Simulation summary

When a substitutional Au impurity at the Ag site (Au_{Ag}) in silver copper sulfide (AgCuS) (space group #63) (1 of 8 replaced) is calculated with PBEsol, the lattice parameter along the a axis is 3.900 Å, the b lattice parameter is 6.754 Å, the c-axis lattice parameter is 8.067 Å, the average of the 2 shortest interatomic distances from the doping site is 2.346 Å and the relative variation of the volume per atom is 0.375 %.

When Au2P3 (space group #12) is calculated with PBEsol, the lattice parameter along the a axis is 5.856 Å, the b lattice parameter is 14.53 Å, the c-axis lattice parameter is 4.678 Å, the ρ_calc is 8.619 g/cm^3, the mean nearest-neighbour (NN) spacing is 2.262 Å and the cell angle beta (conventional cell) is 109.5 deg. As measured, it has a = 5.863, b = 14.439, c = 4.674 Å (X-ray diffraction, on the paper's own axes).

We ran PBEsol on AlGa2N3 (space group #156) and found that its lattice parameter along the a axis is 3.152 Å, its c-axis lattice parameter is 7.719 Å, its ρ_calc is 5.212 g/cm^3, its mean nearest-neighbour (NN) spacing is 1.918 Å and its minimum nearest-neighbour distance is 1.889 Å.

We ran PBE+D3(BJ) on VWO4 (space group #187) and found that its lattice parameter along the a axis is 2.793 Å and its c-axis lattice parameter is 9.788 Å.

When Ca4PSbI2 (space group #12) is calculated with PBE, the lattice parameter along the a axis is 15.29 Å, the b lattice parameter is 4.456 Å, the c-axis lattice parameter is 7.807 Å, the ρ_calc is 3.592 g/cm^3, the mean nearest-neighbour (NN) spacing is 3.020 Å and the mean interatomic distance between antimony and its 6 nearest neighbouring atoms is 3.076 Å.

When a substitutional Mg impurity at the Tl site (Mg_{Tl}) in TlCa2Li (space group #225) (1 of 8 replaced) is calculated with PBEsol, the lattice parameter along the a axis is 7.646 Å, the average of the 8 shortest interatomic distances from the doping site is 3.398 Å and the relative variation of the volume per atom is 1.384 %.

When GeSiC2 (space group #187) is calculated with r2SCAN+D3(BJ), the lattice parameter along the a axis is 3.147 Å and the c-axis lattice parameter is 7.001 Å.

When N substituting for C (site 5 of 5) in Hf2Si3C5 (space group P3m1) (1 in 15) is calculated with PBEsol, the lattice parameter along the a axis is 3.242 Å, the c-axis lattice parameter is 13.65 Å, the average of the 4 shortest interatomic distances from the doping site is 1.971 Å and the relative variation of the volume per atom is -0.632 %.